crystal	space group	case	observed	method	volume [Å³ per atom]
ordered Sn0.5Ge0.5Sb2S4	Cm, No. 8	-	-	DFT-PBEsol	24.2
Fe2CoNi	Fm-3m, No. 225	at 12 gigapascals	-	EAM (force field)	10.7
Ge5C	P3m1, No. 156	-	-	GFN1-xTB (tight binding)	20.6
ordered SnSSe0.5Te0.5	P3m1, No. 156	-	-	PBE+D3(BJ)	25.2
Ag3Cu3Sn2	P-6m2	+1.2% uniaxial strain along [1-100]	-	DFT-r2SCAN	16.7
RuAsI	P-6m2	-	-	rev-vdW-DF2	22.5
ordered Sn0.25Ge0.25Si0.5O2	Pm, No. 6	-2.25% (100) biaxial strain	-	DFT-r2SCAN	9.0
Mg3GeO4	Cm	-3% biaxial strain in the (010) plane	-	rev-vdW-DF2	10.4
CoRu2Ni	P3m1, No. 156	-	-	PET-OMat-S (machine-learned potential)	12.5
InP	R-3m, No. 166	-	InP (F-43m): volume 25.41 Å³/atom (diffraction)	SevenNet-0 (machine-learned potential)	26.8
PtAg3	Pm-3m, No. 221	-	-	WC	16.2
Ba2TiSnO6	P4/mmm	-2% biaxial strain in the (110) plane	-	DFT-PBEsol	12.9
PtNiGeSi	Pm, No. 6	+3% (100) biaxial strain	-	DFT-PBEsol	14.5
ordered Ge0.75Si0.25	P3m1, No. 156	-1.5% (0001) biaxial strain	-	GFN1-xTB (tight binding)	23.2
high quartz (SiO2)	-	-3.6% [1-100] uniaxial strain	unstrained SiO2 (P6222): volume 13.23 Å³/atom (diffraction)	non-SCC DFTB (tight binding)	12.8
ordered In0.375Ga0.5Al0.125Te	P3m1, No. 156	-	-	PET-OMat-S+D3(BJ) (machine-learned potential)	31.8